First-principles data

Within MACE-MPA-0 (machine-learned potential), rhombohedral Na2TaNbS6 in R3, No. 146 is found to have a stiffness matrix element C11 of 76.81 GPa, a stiffness matrix element C12 of 48.75 GPa, a stiffness matrix element C13 of 32.58 GPa, a stiffness matrix element C33 of 63.77 GPa, a stiffness matrix element C44 of -4.46 GPa and a largest normal-mode wavenumber at the simulation cell's Brillouin-zone center of 445.5 cm-1.
Ga-site Si (next to 1 As and 3 P) in trigonal InGa2PAs2 in P3m1, No. 156 (25% Si doping) was studied in HSEsol (remark: doubtful), where its net spin magnetic moment per cell equals 0.375 μB and its largest local spin magnetic moment μ_spin equals 0.092 μB.
Within DFT (PBEsol), neutral antisite Cu on the Mo sublattice (next to 8 Al and 2 Cu) in tetragonal Mo2CuNiAl8 in P4/mmm, No. 123 (pure-element reservoirs, 24-atom supercell) is found to have a formation enthalpy of 1.93 eV.
cubic VNiSi in F-43m, No. 216 was studied in DFT (PBE), where its a-axis lattice constant equals 5.481 Å.
Within MACE-MPA-0+D3(BJ) (machine-learned potential), rhombohedral AlGa3SbAs3 in R3m, No. 160 is found to have a bulk modulus B of 67 GPa.
Within DFT (PBE), a neutral Al vacancy (next to 11 Al, 2 Cu and 2 Pt) in orthorhombic RuPtCu2Al8 in C222, No. 21 (pure-element reservoirs, 36-atom supercell) (remark: doubtful: it includes the strain energy of another functional's geometry) is found to have a formation enthalpy of 1.15 eV.
Within HSEsol, the (0 1 0) surface of monoclinic CuInSeS in Cc, No. 9 (d_slab = 11.9 Å) is found to have a calculated E_g (direct) of 1.451 eV. Experimentally, bulk CuInSeS (alloy, I-42d) has a band gap of 1.2 eV.
Al2Ga2P3As in Amm2 was studied in GFN1-xTB (tight binding), where its V/N equals 22.0 Å³/atom.
Within PBE+rVV10L, a 2D sheet of molybdomenite (PbSeO3) (2-layer) is found to have a hole effective mass m_h* harmonically averaged over directions of 3.202 m₀.
tetragonal KNaNb2O6 in P4/mmm, No. 123 was studied in rev-vdW-DF2 (remark: doubtful: the cell and its end members may not have kept one structure), where its formation energy referenced to the P4/mbm phases of NaNbO3 and KNbO3 equals 10.77 meV/atom.
Within rev-vdW-DF2, 10H-PbI2 in P3m1, No. 156 is found to have an enthalpy of formation of -0.94 eV atom⁻¹. Measurements on PbI2 (P-3m1) find a formation enthalpy of -175.48 kJ/mol (298 K).
Within DFT (PBEsol), the (100) surface of anti-Ruddlesden-Popper Sr4Sb2O in I4/mmm (9.9 Å film) is found to have an electron affinity (EA) of 2.40 eV.
P-site Te in orthorhombic YAlPAs in Pmm2, No. 25 (on 1 of 8 sublattice sites) was studied in r2SCAN meta-GGA, where its a-axis lattice constant equals 4.136 Å, its length of lattice vector b equals 4.163 Å, its c-axis lattice parameter equals 6.320 Å, its average nearest-neighbor distance at the 4-coordinate dopant site equals 2.883 Å and its atomic volume change ΔΩ/Ω_0 equals 1.748 %.
trigonal Y3C2Br in P-3m1, No. 164 was studied in PET-OMat-S (machine-learned potential), where its G_VRH equals 47.98 GPa, its VRH Young's modulus equals 118.9 GPa, its stiffness matrix element C11 equals 168.1 GPa, its stiffness matrix element C12 equals 44.81 GPa, its stiffness matrix element C13 equals 34.16 GPa and its stiffness matrix element C33 equals 128.5 GPa.
Within WC, the (0 1 0) surface of orthorhombic TiNbSi2 in Cmmm, No. 65 (d_slab = 4.5 Å) is found to have a calculated bandgap energy of 0.00 eV.
The (0 0 1) surface of fcc Ti (d_slab = 8.2 Å) was studied in DFT (PBE), where its electron work function equals 3.99 eV. In experiments on Ti (P63/mmc), the work function is 4.45 eV (photoelectric).
Within EAM (force field), the (0 1 0) surface of triclinic Cu2Al5 in P-1, No. 2 (d_slab = 17.0 Å) (remark: doubtful) is found to have a γ_surf of 1.25 J/m^2.
The (0 0 1) surface of C38-type MnAlGe (d_slab = 17.5 Å) was studied in DFT (PBEsol), where its nearest-neighbor distance averaged over all atoms equals 2.543 Å, its geometric slab thickness excluding atomic radii equals 15.34 Å and its smallest interatomic separation equals 2.511 Å.
A 2D sheet of 1T-PtSSe (3-layer) was studied in PBE+D3(BJ), where its cleaving energy equals 0.76 J/m^2.
Within DFT (PBE), tetragonal Pb2HfTiO6 in I4mm, No. 107 is found to have an a-axis lattice constant of 5.697 Å and a c-axis lattice parameter of 8.543 Å.
Within r2SCAN+rVV10, Pd3PtGe4 in Pm is found to have a calculated bandgap energy of 0.00 eV.
Within HSE06 hybrid DFT, a 2D sheet of ZrV2O6H2 is found to have an electron affinity (EA) of 4.49 eV.
Within MACE-MPA-0 (machine-learned potential), the (10-10) surface of rhombohedral Na2Li4InSb in R-3m, No. 166 (d_slab = 6.9 Å) is found to have a γ_surf of 0.51 J/m^2.
A 2D sheet of InGaTe2 was studied in DFT (PBEsol) (remark: doubtful: the cell and its end members may not have kept one structure), where its mixing energy relative to isostructural GaTe and InTe sheets equals 5.414 meV/atom.